DFT results

| crystal | space group | system | method | remark | result | experiment |
|---|---|---|---|---|---|---|
| SrAg₅ | F4̄3m | - | HISS | - | density of states within about 0.2 eV of the Fermi level 0.388 states/eV per atom | - |
| potassium hexafluorotantalate | P4₂/mcm | in the unit cell of AgTaF₆ | r²SCAN | without LO-TO splitting | top optical phonon 729 cm-1 | - |
| Na2Rh | Fm-3m | - | RPA@PBEsol | doubtful: it includes the strain energy of another functional's geometry | energy of formation 0.8 eV/atom | - |
| lithium orthovanadate | I4̄2m | - | HSE06 | - | calculated band gap 5.7 eV | Li3VO4 (Pmn21): optical gap 3.87 eV (single crystal, UV-visible transmission edge) |
| CaMg2P2 | P-3m1 | -1.2% uniaxial strain along [0001] | PBEsol | without LO-TO splitting | top optical phonon 327 cm-1 | - |
| ZrCuGeSi | P4/nmm | - | r2SCAN+SOC | - | density of states within about 0.2 eV of the Fermi level 0.387 states/eV per atom | - |
| YPd₆Sb | P4/mmm | - | PBEsol | - | bulk modulus 162 GPa | - |
| NaCl-type gallium(II) telluride | - | under biaxial strain of +2.25% in the (001) plane, other dimensions fixed | HSE06 | - | calculated band gap 0.0 eV | unstrained GaTe (layered, C2/m): band gap 1.66 eV (300 K) |